Simulation summary

compound, symmetry, system, functional, remark, calculated E_g [eV], lab value
LaTaO4, P2/c, -, HSE06@PBE, -, 5.85, -
beta-InSe, P63/mmc, "sheet, 2 layers", HSE06@PBE, -, 1.69, bulk InSe (P63/mmc): band gap 1.28 eV
BN, F-43m, "(110) surface, 7.7 Å film", DFT-PBE, -, 2.47, "bulk BN (zincblende, F-43m): band gap 6.22 eV"
Al4Ga2TeSe5, -, free-standing 2D crystal, DFT-HSE06, -, 2.76, -
In4Ga3BAl2Sb10, #5, -, PBEsol+D3, -, 0.00, -
InN (indium mononitride), -, "slab model of the (10-10) surface, about 12 Å thick, with Ga for the outermost In", DFT-r2SCAN, -, 0.53, -
GaP (gallium monophosphide), #166, "(11-20) face, 5.8 Å film", PBE0@PBE, -, 1.37, "bulk GaP (zincblende, F-43m): band gap 2.25 eV (300 K)"
arsenopyrite-type RuSbTe, -, "(001) face, 12.1 Å film", DFT-HSE06, -, 0.00, "bulk RuSbTe (P21/c): band gap 0.5 eV (thermal gap, from data above 500 K, resistivity vs temperature)"
Ba2Sn, Pnma, "(010) surface, 5.5 Å film", DFT-HSE06, doubtful: the gap is so narrow that the bands may be crossed or inverted, 0.13, -
InAlO3, #8, -, DFT-PBEsol, -, 2.03, -
Pb4SnSe4Te, #160, -, DFT-PBEsol, doubtful: the gap is so narrow that the bands may be crossed or inverted, 0.09, "Pb4SnSe4Te (alloy, Fm-3m): band gap 0.14 eV (300 K, handbook value)"
Bi2S3, -, sheet, PBE+rVV10L, -, 1.07, -
Al3P2As, -, "slab model of the (100) surface, about 8 Å thick ({110} on the underlying cubic axes)", DFT-HSE06, -, 2.04, -
wurtzite-derived magnesium germanium nitride, -, "(100) face, 13.7 Å film", DFT-r2SCAN, -, 1.83, "MgGeN2 (Pna21): band gap 4.28 eV (film, optical transmittance)"
SnGeS2TeSe, -, free-standing 2D crystal, DFT-r2SCAN, -, 0.00, -
BiSb3SeSTe4, #8, -, HSE06@PBE, "doubtful: the step to a band edge, which was taken from another method's bands, may not hold here", 0.00, -
YGa2, -, "slab model of the (11-20) surface, about 13 Å thick, with Pb for the outermost Ga", DFT-r2SCAN, -, 0.00, -
Hf2ZrSe6, C2/m, "sheet, 2 layers", DFT-HSE06, -, 1.00, -
Mg4S2SeTe, #156, -, HSE06@PBE, -, 2.22, -
SnBi, #64, "(001) face, 9.7 Å film", DFT-PBEsol, -, 0.00, -
HfO2 (hafnium(IV) oxide), #29, -, HSE06@PBE, -, 6.30, "HfO2 (phase not stated): band gap 5.6 eV (approximate, gate dielectric)"
ZrPtS2Se2, Pm, "sheet, 2 layers", optB88-vdW, -, 0.23, -
Ga2Ta3, #127, "(100) face, 13.7 Å film", DFT-PBEsol, -, 0.00, -
SrZn2N2, P-3m1, "(11-20) surface, 7.1 Å film", HSE06@PBE, -, 1.40, bulk SrZn2N2 (P-3m1): band gap 1.6 eV (powder)
TiNbC2, #166, "(10-10) face, 3.6 Å film", DFT (LDA), -, 0.00, -
skippenite (Bi2Se2Te), R-3m, "sheet, 3 layers", LDA (VWN), -, 0.56, "bulk Bi2Se2Te (alloy, R-3m): band gap 0.25 eV (ARPES at 10-80 K)"
pyrite-type ZnSe2, Pa-3, -, DFT (LDA), -, 0.60, -
SiSSe, #156, "free-standing 2D crystal, 2 layers", r2SCAN+rVV10, -, 0.76, -
Ba3Sr3Pb2O2, #115, -, DFT-PBE, -, 0.00, -
SnO2 (tin(IV) oxide), -, "slab model of the (100) surface, about 11 Å thick, with S for the outermost O", PBE+D3, -, 0.00, -
HfZrO4 (hafnium zirconate), -, free-standing 2D crystal, DFT-HSE06, -, 6.22, -
Ni2Cu3, #12, "(100) face, 3.6 Å film", DFT (LDA), -, 0.00, -